[HSE06] potassium auride [No. 198]: computed minimum vertical gap between the valence and conduction bands = 2.17 eV, computed band gap with SOC = 1.68 eV
[r2SCAN] LaBi11AuTa3O28 (01-1) [No. 1]: surface energy σ = 0.64 J/m2
[HSE06] Hf2ZrTi2Os5Ir5Al5 [No. 5]: computed E_gap = 1.06 eV
[r2SCAN+U] Sr2CePtO6 [No. 14]: magnetization M = 0.00 μB/atom
[r2SCAN] Mg6Pd5HfBr36 [P321]: shear modulus G = 8 GPa, modulus of elasticity = 20 GPa
[r2SCAN] Mg3NiTi4N8 [No. 166]: formation energy = -1.40 eV/atom
[r2SCAN] RbZn2GaSe3S [No. 15]: average volume per atom = 25.7 Å3/atom
[the study of doping limits (r2SCAN+rVV10, against HSE06's band edges)] Ge3Nb8SiTe16 [No. 2]: E_pin(p-type) − E_VBM = -1.09 eV, n-type Fermi-level limit below EC = -0.62 eV
[r2SCAN+rVV10] Ti2TaB4Bi [No. 59]: computed E_gap = 0.00 eV
[r2SCAN+rVV10] Hg2CdZnTe4 [No. 121]: average volume per atom = 32.9 Å3/atom
[r2SCAN+rVV10] Mg10Cd4SnTe16 [No. 28], Ag in an interstitial position: relaxation volume of one Ag interstitial = 24.2 Å^3, difference in total cell magnetic moment (with minus without one interstitial Ag atom) = 0.00 μB
[r2SCAN+rVV10] Zn2Al4Cr6Te15 [P31m], (0001) surface: surface energy σ = 0.12 J/m2
[r2SCAN+U] scheelite-type CaMoO4 [I41/a]: computed E_gap = 3.85 eV; vs experiment: band gap = 4.76 eV (single crystal, optical absorption edge)
[r2SCAN] ThMn12-type YFe12: max. atomic moment = 2.88 μB, spontaneous magnetization = 2.07 T, magnitude of the spin polarisation of the Fermi-level density of states = 57 %, energy of the lowest non-ferromagnetic order relative to the ferromagnetic state = 192 meV per magnetic atom
[r2SCAN] BaPdPtTlIn (102) [No. 129]: surface energy σ = 0.76 J/m2
[r2SCAN+rVV10] cuprous aluminum tetrabromide [No. 62]: shear modulus G = 8 GPa, modulus of elasticity = 20 GPa